DFT results

compound, space group, observed, functional, remark, result
ordered Bi2Te0.5Se2.5, P-3m1, -, HSE06 hybrid DFT, -, calculated least direct gap 0.92 eV
CdBeSe2, Pna21, -, HSE06 hybrid DFT, -, calculated least direct gap 2.87 eV
cesium radium tantalum oxide (CsRa3TaO6), R-3c, -, HSE06 hybrid DFT, -, calculated least direct gap 4.25 eV
ordered Mg0.25Zn0.75O, P6_3mc, "Mg0.25Zn0.75O (alloy, wurtzite, P63mc): band gap = 3.8 eV (film, 300 K, optical absorption)", r2SCAN meta-GGA, -, calculated least direct gap 1.94 eV
B2GaO6Sc, R-3, -, HSE06 hybrid DFT, -, calculated least direct gap 6.67 eV
AlAs2Ca3NaSe2, P2_1/c, -, r²SCAN+rVV10, -, calculated least direct gap 1.93 eV
indium aluminum nitride (InAl2N3), Cc, -, HSE06 hybrid DFT, -, calculated least direct gap 3.28 eV; calculated band gap with spin-orbit coupling 3.22 eV
copper aluminum vanadium nitride (CuAl2VN4), Pmn2_1, -, HSE06 hybrid DFT, -, calculated least direct gap 2.24 eV
zinc hafnium oxide (ZnHfO3), R3c, -, HSE06 hybrid DFT, -, calculated least direct gap 5.34 eV; density 8.36 g/cm³
PbSb2SnTe2, P3m1, -, HSE06 hybrid DFT, -, calculated least direct gap 0.54 eV
thallium yttrium oxide (TlYO2), R-3m, -, HSE06 hybrid DFT, -, calculated least direct gap 2.42 eV
lutetium telluride (Lu2Te3), R-3m, -, HSE06 hybrid DFT, -, calculated least direct gap 2.45 eV; calculated band gap with spin-orbit coupling 1.28 eV
CaCdGe2N4, I-4, -, HSE06 hybrid DFT, -, calculated least direct gap 2.69 eV; calculated band gap with spin-orbit coupling 2.69 eV
O3SiSn, P2_1/c, -, HSE06 hybrid DFT, -, calculated least direct gap 4.02 eV; calculated band gap with spin-orbit coupling 3.54 eV; density 4.02 g/cm³; energy above competing phases 55 meV/atom
HLuO, F-43m, -, HSE06 hybrid DFT, -, calculated least direct gap 5.61 eV
barium palladium hafnium oxide (Ba3PdHf2O9), P-3m1, -, r²SCANh, -, calculated least direct gap 3.16 eV; calculated band gap with spin-orbit coupling 3.11 eV; density 8.16 g/cm³; energy above competing phases 10 meV/atom
niobium sulfide (Nb2S5), P321, -, HSE06 hybrid DFT, -, calculated least direct gap 1.84 eV
Cs2FO4SrTa, Cmcm, -, HSE06 hybrid DFT, -, calculated least direct gap 5.74 eV
Ag4CdHf2OF12, C2/m, -, HSE06 hybrid DFT, -, calculated least direct gap 3.81 eV; calculated band gap with spin-orbit coupling 3.70 eV
sodium chromium oxide (Na2CrO4), Fddd, -, HSE06 hybrid DFT, -, calculated least direct gap 4.12 eV
gold scandium sulfide (AuScS2), R-3m, -, HSE06 hybrid DFT, -, calculated least direct gap 3.12 eV; density 5.53 g/cm³; energy above competing phases 15 meV/atom
As2HgO6, P-31m, -, HSE06 hybrid DFT, -, calculated least direct gap 3.52 eV; calculated band gap with spin-orbit coupling 2.58 eV
In2Cr3O12, Ia-3d, -, HSE06 hybrid DFT, -, calculated least direct gap 3.68 eV
InVO4, Cmcm, -, HSE06 hybrid DFT, -, calculated least direct gap 4.71 eV
Cd9Hg9S16Te4Zn2, P-4, -, HSE06 hybrid DFT, -, calculated least direct gap 1.03 eV; calculated band gap with spin-orbit coupling 0.89 eV
Sm2CdPdO6, P21/c, -, HSE06 hybrid DFT, 4f levels left out, calculated least direct gap 3.05 eV; calculated band gap with spin-orbit coupling 2.99 eV
cesium niobium oxide (CsNbO3), P4mm, -, HSE06 hybrid DFT, -, calculated least direct gap 3.92 eV; calculated band gap with spin-orbit coupling 3.07 eV; density 5.03 g/cm³; energy above competing phases 61 meV/atom
ErGeSe3, R-3, -, HSE06+D3, 4f levels left out, calculated least direct gap 1.98 eV; calculated band gap with spin-orbit coupling 1.83 eV
ordered In0.25Ga0.75Te, R3m, -, HSE06 hybrid DFT, -, calculated least direct gap 1.08 eV; calculated band gap with spin-orbit coupling 0.88 eV
CsTaWN4, I-4, -, HSE06 hybrid DFT, -, calculated least direct gap 2.36 eV
ThB4O8, Pnma, -, HSE06 hybrid DFT, -, calculated least direct gap 6.89 eV; density 5.64 g/cm³; energy above competing phases -6 meV/atom
ordered Ge0.5Si0.5, P-6m2, "Ge0.5Si0.5 (alloy, amorphous): optical gap = 1.45 eV (film, hydrogenated a-Si,Ge:H, about 50 at.% Ge, glow discharge, Tauc plot)", HSE06 hybrid DFT, -, calculated least direct gap 0.93 eV; calculated band gap with spin-orbit coupling 0.57 eV